Computed values

compound  symmetry  case  method  result  experiment
Rh5Ni  -  (110) film, about 8 Å thick ({100} on the underlying cubic axes)  PBEsol  a 3.768 angstrom; b lattice parameter 11.00 angstrom; average distance from each atom to its closest neighbor 2.552 angstrom; out-of-plane distance between the outermost atoms 5.560 angstrom  -
monoclinic Ga4BNP4  Cm, no. 8  -  HSE06  a 11.71 angstrom; b lattice parameter 3.604 angstrom; cell length c 8.887 angstrom; mass density 4.316 g/cm3; average distance from each atom to its closest neighbor 2.060 angstrom; ∠(a, c) of the conventional cell 118.7 °  -
rhombohedral Ba2Pd6BAs  R-3m, no. 166  -  r2SCAN  a 6.043 angstrom; cell length c 18.54 angstrom  -
orthorhombic Ta2O5  Pmmn, no. 59  substitutional chromium on the tantalum site (Cr(Ta)), dopant: Cr, 12.5%  HSE06  a 3.817 angstrom; b lattice parameter 12.75 angstrom; cell length c 3.888 angstrom; average distance from the impurity site to the 6 nearest atoms 1.878 angstrom; change in average atomic volume -1.867 %  -
Mg2Co3Ga  R-3m  -  r2SCAN  a 4.896 angstrom; cell length c 12.07 angstrom  -
rhombohedral Na4AgI5  R-3m, no. 166  substitutional potassium on the sodium site (K(Na)) (site 1 of 2), 1 of 16 replaced  HSE06  a 4.562 angstrom; cell length c 55.85 angstrom; average distance from the impurity site to the 6 nearest atoms 3.391 angstrom; change in average atomic volume 1.598 %  -
trigonal Hf5S8Se2  P3m1, no. 156  -  r2SCAN+D3(BJ)  a 3.654 angstrom; cell length c 29.72 angstrom  -
triclinic FeCl3  P1, no. 1  substitutional tin on the iron site (Sn(Fe)) (site 1 of 2), 1 of 8 replaced  rVV10  a 3.779 angstrom; b lattice parameter 6.893 angstrom; cell length c 9.066 angstrom; average distance from the impurity site to the 4 nearest atoms 2.465 angstrom; change in average atomic volume 1.721 %  -
CoPtO3  Cmmm  -  r2SCAN  a 6.863 angstrom; b lattice parameter 9.797 angstrom; cell length c 3.167 angstrom; mass density 9.421 g/cm3; average distance from each atom to its closest neighbor 1.936 angstrom; mean Co–neighbor distance (4 nearest neighbors) 1.967 angstrom  -
hexagonal Co3AgCu3  P63mc, no. 186  substitutional manganese on the copper site (Mn(Cu)) (site 1 of 3), dopant: Mn, 5.56%  PBEsol  a 2.555 angstrom; cell length c 29.33 angstrom; average distance from the impurity site to the 12 nearest atoms 2.545 angstrom; change in average atomic volume 0.336 %  -
tetragonal Mg2Rh  I4/mcm, no. 140  substitutional cadmium on the magnesium site (Cd(Mg)), 1 of 16 replaced  r2SCAN  a 6.156 angstrom; cell length c 5.861 angstrom; average distance from the impurity site to the 4 nearest atoms 2.714 angstrom; change in average atomic volume 0.663 %  -
tetragonal ZrPd6Bi  P4/mmm, no. 123  -  r2SCAN  a 4.043 angstrom; cell length c 8.143 angstrom  -
monoclinic Cu2BiO4  C2/c, no. 15  substitutional selenium on the bismuth site (Se(Bi)), 1 of 4 replaced  r2SCAN  a 8.062 angstrom; b lattice parameter 9.794 angstrom; cell length c 5.704 angstrom; average distance from the impurity site to the 8 nearest atoms 2.435 angstrom; change in average atomic volume 0.356 %  -
Pb3O4  P42/mbc  -  r2SCAN  a 8.905 angstrom; cell length c 6.628 angstrom  a = 8.815, c = 6.565 Å (minium)
monoclinic KCdFCl2  P21/m, no. 11  -  r2SCAN  a 7.375 angstrom; b lattice parameter 3.969 angstrom; cell length c 9.442 angstrom  -
hexagonal Mg15Y  P-6m2, no. 187  substitutional cadmium on the magnesium site (Cd(Mg)) (site 1 of 5), 1 of 45 replaced  r2SCAN  a 6.475 angstrom; cell length c 10.30 angstrom; average distance from the impurity site to the 12 nearest atoms 3.166 angstrom; change in average atomic volume -0.349 %  -
orthorhombic Cr2B  -  -  r2SCAN  a 4.186 angstrom; b lattice parameter 7.283 angstrom; cell length c 14.50 angstrom; mass density 6.900 g/cm3; average distance from each atom to its closest neighbor 2.153 angstrom; mean B–neighbor distance (10 nearest neighbors) 2.165 angstrom  a = 4.261, b = 7.402, c = 14.704 Å (powder, X-ray diffraction, on the paper's own axes), density 6.53 g/cm³ (orthorhombic, calculated from lattice constants)
monoclinic WTiSiGe3  C2, no. 5  -  r2SCAN  a 4.832 angstrom; b lattice parameter 8.680 angstrom; cell length c 4.939 angstrom; mass density 8.776 g/cm3; average distance from each atom to its closest neighbor 2.551 angstrom; ∠(a, c) of the conventional cell 119.2 °  -
tetragonal MgSc2Al9  P4/mmm, no. 123  -  r2SCAN  a 4.086 angstrom; cell length c 12.32 angstrom  -
Zr5Pb3S  P63/mcm  B substituting for S, 1 in 4  r2SCAN  a 8.640 angstrom; cell length c 6.046 angstrom; average distance from the impurity site to the 6 nearest atoms 2.443 angstrom; change in average atomic volume -0.465 %  -
tetragonal V2Sn  I4/mmm, no. 139  -  r2SCAN  a 3.254 angstrom; cell length c 8.880 angstrom; mass density 7.793 g/cm3; average distance from each atom to its closest neighbor 2.641 angstrom; shortest interatomic distance 2.567 angstrom  -
trigonal Cu8In3Sn  P3m1, no. 156  -  r2SCAN  a 5.033 angstrom; cell length c 8.117 angstrom  -
cubic Ca2RuH6  Fm-3m, no. 225  substitutional lanthanum on the calcium site (La(Ca)), 1 of 8 replaced  r2SCAN  a 7.237 angstrom; average distance from the impurity site to the 12 nearest atoms 2.584 angstrom; change in average atomic volume 2.184 %  -
Ba2InTaO6  Fm-3m  Ca substituting for Ba, 25% Ca  HSE06  a 8.221 angstrom; average distance from the impurity site to the 12 nearest atoms 2.886 angstrom; change in average atomic volume -2.480 %  -
K2NiBr5  I4mm  -  r2SCAN  a 7.510 angstrom; cell length c 9.155 angstrom  -
Cd2HgZnTe4  P-42m  Sb substituting for Hg, 1 in 4  r2SCAN  a 6.567 angstrom; cell length c 6.310 angstrom; average distance from the impurity site to the 4 nearest atoms 3.017 angstrom; change in average atomic volume 1.492 %  -
monoclinic Ca2LaNbO6  Pc, no. 7  substitutional chlorine on the oxygen site (Cl(O)) (site 6 of 6), 1 of 24 replaced  HSE06  a 5.692 angstrom; b lattice parameter 5.990 angstrom; cell length c 9.944 angstrom; mean nearest-neighbor distance d_NN of the dopant site 2.582 angstrom; change in average atomic volume 3.042 %  -
monoclinic La4Pd2Sn5  C2/m, no. 12  -  r2SCAN  a 14.73 angstrom; b lattice parameter 4.699 angstrom; cell length c 11.29 angstrom  -
orthorhombic BaPdS2  Cmcm, no. 63  -  HSE06  a 6.823 angstrom; b lattice parameter 10.63 angstrom; cell length c 5.699 angstrom; mass density 4.945 g/cm3; average distance from each atom to its closest neighbor 2.557 angstrom; shortest interatomic distance 2.358 angstrom  -
PtN2  Pa-3  Mn substituting for Pt, 12.5% Mn  HSE06  a 4.773 angstrom; average distance from the impurity site to the 6 nearest atoms 2.045 angstrom; change in average atomic volume -0.618 %  -
Zr2InN  P63/mmc  P substituting for N, 25% P  r2SCAN  a 3.369 angstrom; cell length c 14.99 angstrom; average distance from the impurity site to the 6 nearest atoms 2.503 angstrom; change in average atomic volume 5.371 %  -
fergusonite LuTaO4  C2/c, no. 15  substitutional zinc on the tantalum site (Zn(Ta)), 1 of 4 replaced  r2SCAN  a 6.895 angstrom; b lattice parameter 10.81 angstrom; cell length c 5.057 angstrom; average distance from the impurity site to the 4 nearest atoms 1.970 angstrom; change in average atomic volume 0.099 %  -